Calculated properties

- SrAl in Pm-3m: TM mean atomic volume 29.4 Å³/atom
- TlHSe in Pm: r2SCAN+rVV10 CBM effective mass 0.35 m₀
- ZrNbN2 in P4/mmm, +1.12% shear strain between [110] and [001]: HSE (remark: without LO-TO splitting) highest-frequency Γ mode without LO–TO splitting 537 cm⁻¹
- HgGa4As4S in R3m: r²SCAN mean atomic volume 23.3 Å³/atom
- AlPbTe3 in P-31m: LDA (VWN) N(E) within ~0.2 eV of EF 0.637 states/eV per atom
- Cs2NaZnF6 in Fm-3m: HSEsol mean atomic volume 16.1 Å³/atom
- AuAs in P21/m: GGA-PBEsol wavenumber of the lowest-lying optical phonon at the Brillouin zone centre (negative if imaginary) 46.74 cm⁻¹
- Cd4SSeTe2 in P3m1: PBEsol+D3(BJ) calculated Eg 0.19 eV
- BaMgTe2 in R3m: PET-MAD-S 1.6 (machine-learned potential) bulk modulus K 41 GPa
- ScSbV2O8 in P2: GGA-PBEsol mean atomic volume 19.3 Å³/atom
- Al2In2PAsSb2 in Fmm2, -2% uniaxial strain along [100]: HSE wavenumber of the lowest-lying optical phonon at the Brillouin zone centre (negative if imaginary) 63.85 cm⁻¹
- Mg2AgInTe4 in I-42m: PET-MAD-S 1.6+D3(BJ) (machine-learned potential) wavenumber of the lowest-lying optical phonon at the Brillouin zone centre (negative if imaginary) 34.34 cm⁻¹, lattice thermal conductivity at 300 K, averaged over x, y and z 2.654 W/(m K), 300 K lattice thermal conductivity (LTC) transverse to the c axis 2.793 W/(m K), c-axis κ_lat at 300 K 2.375 W/(m K), direction-averaged lattice contribution to the thermal conductivity at 300 K with every element isotopically pure 2.683 W/(m K)
- Ba3HfZrTiO9 in P3m1, +1% biaxial strain in the (0001) plane: PET-OMat-S+D3(BJ) (machine-learned potential) mean atomic volume 14.3 Å³/atom
- NbRh in P4/mmm: GGA-PBEsol N(E) within ~0.2 eV of EF 0.812 states/eV per atom, average electron speed at the Fermi level 6.120 10⁵ m/s
- AlBN2 in P-4m2, +0.75% shear strain between [100] and [001]: HSE06+BSE RI at 589 nm (incl. excitons) 2.219
- Cu3Au-type ZrPt3, +1.5% biaxial strain in the (001) plane: EAM (force field) mean atomic volume 17.5 Å³/atom; vs observed: unstrained ZrPt3 (Pm-3m): volume 15.88 Å³/atom (diffraction)